Simulation summary

We ran MACE-MPA-0 (machine-learned potential) on neutral titanium on the hafnium site in tetragonal Ti3HfCN3 (space group P4/mmm, No. 123) (32-atom cell, from the pure elements) and found that its energy of formation is 0.01 eV.
When a germanium-on-phosphorus substitution in tetragonal lithium zinc thiophosphate (space group I-4, No. 82) (1 in 5) is calculated with PBEsol (remark: doubtful), the net spin magnetization integrated over the cell is 0.319 μB and the largest on-site spin moment is 0.026 μB.
We ran LDA on hexagonal RbSrAu10 (space group P6/mmm, No. 191) and found that its cell volume per atom is 20.6 Å³ per atom.
When a neutral Ta vacancy (next to 12 Co, 3 Nb and 1 Ti) in TiTa2NbCo8 (space group P3m1) (36-atom cell) is calculated with PBEsol, the mean outward NN displacement Δr around the defect is -0.039 Å and the largest displacement of a host atom is 0.326 Å.
We ran PBEsol on a (100)-oriented surface of matlockite (PbFCl) (8.1 Å film) and found that its average nearest-neighbor distance is 2.522 Å, its vertical distance between the film's topmost and bottommost nuclei is 6.235 Å and its separation of the closest pair of atoms is 2.289 Å.
When a (001) slab of cobalt monosilicide (about 9 Å thick) is calculated with r2SCAN, the workfunction is 4.58 eV.
We ran PET-MAD-S 1.6 (machine-learned potential) on NbAs2 (space group C2/m) and found that its heat of formation is -0.61 eV/atom.
When the (110) surface of Fe (space group Fm-3m) (7.2 Å film) is calculated with PBEsol (remark: doubtful), the workfunction is 4.45 eV. Experiment gives Fe (phase not stated) a work function of 4.5 eV (single crystal, (110) face, stepped surface).
We ran PBE on Cs2NiPd2Se4 (space group Fmmm) and found that its aggregate shear-wave velocity VS is 1.000 km/s and its Debye characteristic temperature from elastic data is 107.0 K.
We ran PBEsol on a neutral carbon vacancy (site 2 of 3) in rhombohedral Hf4WC5 (space group R-3m, No. 166) (30-atom cell) and found that its mean outward NN displacement Δr around the defect is 0.086 Å and its largest displacement of a host atom is 0.086 Å.
When a cobalt-on-ruthenium substitution (site 3 of 5) in hexagonal MoRu4 (space group P-6m2, No. 187) (12.5% Co) is calculated with LDA (remark: doubtful), the net spin magnetization integrated over the cell is 0.964 μB.
When 4H-silicon carbide(10-10) surface (8.0 Å film, hydrogen-capped) is calculated with HSEsol, the theoretical bandgap is 3.67 eV. As measured, bulk SiC (4H, P63mc) has a band gap of 3.3 eV (indirect).
When a neutral aluminum vacancy (next to 3 P and 1 Sb) in trigonal In4Al2PSb5 (space group P3m1, No. 156) (36-atom cell, from the pure elements) is calculated with MACE-MPA-0 (machine-learned potential), the energy of formation is 1.47 eV.
When monoclinic HfNbAl6 (space group C2/m, No. 12) is calculated with r2SCAN (remark: doubtful: it includes the strain energy of another functional's geometry), the heat of formation is -0.45 eV/atom.
We ran r2SCAN on an aluminum-on-germanium substitution (next to 4 Ge) in rhombohedral Sn3Ge5 (space group R3, No. 146) (1 in 20) and found that its D(E) averaged from about 0.4 eV below to about 0.4 eV above EF is 0.263 states/eV per atom.
We ran PBEsol on ZrGe (space group P63/mmc) and found that its D(E) averaged from about 0.2 eV below to about 0.2 eV above EF is 0.364 states/eV per atom and its average vF is 4.346 10⁵ m/s.
When Al5PAs4 (space group I-4m2) is calculated with PBEsol, the a-axis length is 3.990 Å, the length of lattice vector c is 28.14 Å, the mass density is 3.451 g/cc, the average nearest-neighbor distance is 2.436 Å and the separation of the closest pair of atoms is 2.395 Å.
When a neutral gallium vacancy (next to 1 As and 3 P) in orthorhombic Ga3P2As (space group Imm2, No. 44) (30-atom cell) is calculated with PBEsol, the mean outward NN displacement Δr around the defect is -0.219 Å and the largest displacement of a host atom is 0.305 Å.
When a two-dimensional crystal of BiSbIBr5 is calculated with PET-OMAD-S+D3(BJ) (machine-learned potential) (remark: doubtful: the cell and its end members may not have kept one structure), the ΔE_mix vs. isostructural 2D BiSbI6 and 2D BiSbBr6 is 0.561 meV per atom.
When a lanthanum-on-zirconium substitution in tetragonal BaSrHfZrO6 (space group P4/mmm, No. 123) (1 in 4) is calculated with PBE (remark: doubtful: the moment doesn't fit the electron count, so bands are partly filled on this k-mesh), the net spin magnetization integrated over the cell is 0.569 μB and the largest on-site spin moment is 0.097 μB.
When orthorhombic HfZrTi2O8 (space group Pmmm, No. 47) is calculated with LDA (remark: doubtful: it includes the strain energy of another functional's geometry), the heat of formation is -3.52 eV/atom.
When the (001) surface of rock-salt InN (space group Fm-3m) (14.0 Å film) is calculated with r2SCAN, the surface energy γ is 0.99 J/m^2.
When a (110) film of KCl (about 9 Å thick, with Cs for the outermost K) is calculated with PBEsol, the ionization potential (IP) is 4.86 eV.
We ran PBEsol on cubic Al4As3P (space group P-43m, No. 215) (remark: doubtful) and found that its low-frequency dielectric constant is 11.3.
When BaZrPI (space group R3m) is calculated with PBE (remark: doubtful), the D(E) averaged from about 0.2 eV below to about 0.2 eV above EF is 0.362 states/eV per atom.
When rhombohedral WSO6 (space group R-3, No. 148) is calculated with PET-MAD-S 1.6 (machine-learned potential), the compression modulus is 128 GPa.
We ran GLLB-SC on triclinic Mg3ZnSi4N8 (space group P1, No. 1) and found that its direction-averaged hole mass mh (harmonic mean) is 1.464 m₀.
When a carbon-on-nitrogen substitution in w-boron nitride (space group P63mc, No. 186) (1 in 18) is calculated with LDA, the substitutional energy is 5.12 eV.
When a (100) slab of Ni2GeSi (about 9 Å thick, with Pt for the outermost Ge) is calculated with WC, the theoretical bandgap is 0.00 eV.
We ran MACE-MPA-0 (machine-learned potential) on monoclinic TiVSi4 (space group P2/c, No. 13) and found that its minimum optical phonon frequency ω_min at the Γ point (imaginary modes negative) is 187.9 1/cm.
We ran optB88-vdW on a phosphorus-on-carbon substitution in orthorhombic Nb3AlCN3 (space group Pmm2, No. 25) (1 in 4) and found that its D(E) averaged from about 0.4 eV below to about 0.4 eV above EF is 0.347 states/eV per atom.
We ran HSE03 on orthorhombic barium fluoride(001) surface (space group Pnma, No. 62) (12.0 Å film) and found that its theoretical lowest direct bandgap is 7.396 eV. In the lab, bulk BaF2 (Fm-3m) shows a smallest direct gap of 11.0 eV (far-UV reflectance).